Computed values

| crystal | symmetry | theory | volume [Å³ per atom] | measured |
|---|---|---|---|---|
| ZrCl₄ (zirconium(IV) chloride) | P2/c | SCAN | 29 | volume = 27.82 Å³/atom (diffraction) |